According to DFT-HSE06, BSe2 (P21/c) has a theoretical least direct gap of 2.67 eV. According to DFT-r2SCAN, MgSiAsP (No. 9) has a volume of 22 Å³/atom. At the DFT-HSE06 level, MgLiAs (No. 129) shows a theoretical least direct gap of 2.03 eV. In the lab, Cs3BAs2 (phase not stated) shows a density of 3.929 g/cm³ (monoclinic, calculated from X-ray cell). At the r²SCAN+rVV10 level, Cs3BAs2 (No. 15) shows a density of 4.04 g/cm³, an energy above competing phases of -53 meV/atom and a cohesive energy of 3.01 eV/atom. According to DFT-r2SCAN, ordered Ga0.5Al0.5P (No. 115) has an energy of formation of -0.6 eV/atom. At the GW (G0W0 from HSE06) level, RuP3 (No. 2) shows a theoretical band gap of 1.7 eV. According to r²SCAN+U, V2NbO6 (No. 1) has a bulk modulus of 150 GPa. In the lab, PtNiF6 (R-3) shows a Curie temperature of 8 K. According to r²SCAN+U fit to orders, Monte Carlo, PtNiF6 (No. 148) (couplings: orders, transition: Curie, tesla: 5) has a Curie temperature by the fit to orders of 11 K. At the r²SCAN+rVV10 level, Na2PdP2O7 (C2/c) shows a shear modulus of 26.4 GPa and a Young's modulus of 67.6 GPa. According to r²SCAN+rVV10, WIn2Ba3O9 (No. 164) has a bulk modulus of 148 GPa. In experiments on Au2Sc (I4/mmm), the formation enthalpy is -250.2 kJ/mol, or -0.8644 eV/atom (high-temperature direct synthesis calorimetry). According to DFT-r2SCAN, Au2Sc (No. 139) has an energy of formation of -0.9 eV/atom. At the DFT-r2SCAN level, InRh2Si (No. 59) shows a volume of 16 Å³/atom. As measured, MnAs (P63/mmc) has an ordered moment of 3.4 μB (NiAs type, for Mn) and a saturation magnetisation of 0.84 T (298 K, approximate). At the DFT-r2SCAN level, alpha-MnAs (No. 194) shows a largest atomic moment of 3.73 μB, a magnetisation of 1.23 T, a size of the spin polarisation at Fermi level of 8 % and a lead of parallel spins over the best other order of 74.5 meV per magnetic atom. According to spin-polarised G0W0 from HSE06 (with PBEsol+U's spin-orbit coupling added), TiScO3 (No. 148) has a splitting of the conduction edge between the spins by G0W0 from HSE06 with spin-orbit coupling of 0.00 eV, a band gap by G0W0 from HSE06 with spin-orbit coupling of 2.77 eV and a margin from the conduction edge up to the lowest empty d level by G0W0 from HSE06 with spin-orbit coupling of 0.00 eV. At the r²SCANh level, HfMgN2 (No. 141) shows a theoretical band gap of 1.8 eV. At the DFT-r2SCAN level, a Ti4InN3(0001) slab (No. 194) shows a work function of 4.5 eV. According to the RPA on formation and cohesion (on r²SCAN's orbitals), Zn2SnS4 (I-42m) has a cohesive energy by the RPA of 3.13 eV per atom. Experimentally, C5H8S2 (P21/c) has a volume of 10.20 Å³/atom (173 K, diffraction). According to r²SCAN+D4, C5H8S2 (No. 14) has a volume of 10 Å³/atom. At the LDA+U level, TmMnO3 (Pnma) shows a twist of the spin spiral, by the generalised Bloch theorem of 0 ° per nm. According to DFT-HSE06, Au4Bi2O5 (No. 52) has a theoretical band gap of 1.8 eV. According to DFT-r2SCAN, a Na2MgS2O8(0001) slab (No. 147) has a surface energy of 0.3 J/m2. According to DFT-PBEsol, a V5Ti(1-11) slab (No. 2) has a surface energy of 2.5 J/m2. According to DFT-r2SCAN, NiRh3 (I4/mmm) has a shear modulus of 132 GPa and a Young's modulus of 339 GPa. At the AFQMC on cohesion (with the RPA's size correction) level, Mg2TeSe (R3m) shows a cohesive energy by AFQMC of 3.299 eV per atom and a share of the cohesive energy that comes from correlation of 30 %.